We ran GW (G₀W₀@r²SCAN) on rhombohedral NbBiSn2O6 in R3, no. 146 (uniaxial strain ε = +3% along [11-20]) and found that its calculated minimum direct band gap is 3.759 eV.

When monoclinic WNbS2Se2 in Pm, no. 6 (-0.8% equibiaxial strain in (001)) is calculated with v2-sregTM, the average DOS within approximately ±0.4 eV of the Fermi level is 0.376 states/eV per atom.

When monoclinic BiBa2AsO2Te3 in Cm, no. 8 is calculated with r²SCAN, the harmonic mean of the directional hole effective masses is 0.319 m₀.

When monoclinic TaBiBa2O6 (uniaxial strain ε = -1.5% along [010]) is calculated with PBE0, the calculated bandgap energy is 4.15 eV. Experimentally, TaBiBa2O6 (R-3) has a band gap of 3.2 eV (film, 40 nm, optical absorption).

We ran r²SCAN on trigonal As3Al5N7P in P3m1, no. 156 and found that its average volume per atom is 14.3 Å^3/atom.

We ran r²SCAN on tetragonal GaCr2Ta in P4/mmm, no. 123 and found that its magnetic moment per atom is 0.96 μB/atom.

We ran EAM (force field) on Ta2WCo9 in R3m and found that its incompressibility is 212 GPa.

We ran LDA on hexagonal SrNaSb in P6_3/mmc, no. 194 (remark: without LO-TO splitting) and found that its highest optical phonon frequency at Γ is 179 1/cm.

When tetragonal Bi2MnSr in I-4m2, no. 119 (pressure: 1.5 GPa) is calculated with HSE, the average volume per atom is 29.7 Å^3/atom. As measured, Bi2MnSr (I4/mmm) at ambient pressure has a volume of 30.32 Å³/atom (diffraction).

We ran HSE06+D3 on triclinic C4H8N2O2Se in P-1, no. 2 (-1% equibiaxial strain in (010)) and found that its longest Se–neighbour distance in the first coordination sphere is 1.931 Å and its (010) out-of-plane strain is 1.351 %.

When tetragonal Zn2MnBa2As2O2 in I4/mmm, no. 139 (ferromagnetic (110) planes stacked antiferromagnetically) is calculated with GGA-PBEsol, the volumetric mass density is 6.364 g/cc and the avg. NN distance rNN is 2.439 Å.

We ran MACE-MPA-0 (machine-learned potential) on monoclinic Al6NiCuRh4 in C2/m, no. 12 and found that its Voigt–Reuss–Hill shear modulus is 78.63 GPa, its Hill-averaged Young's modulus is 205.9 GPa, its Poisson's ratio (Hill) is 0.309, its longitudinal sound velocity vl (polycrystalline) is 6.265 km/s, its transverse acoustic velocity vT in polycrystalline form is 3.292 km/s and its elastic-constant Debye temperature TD is 463.0 K.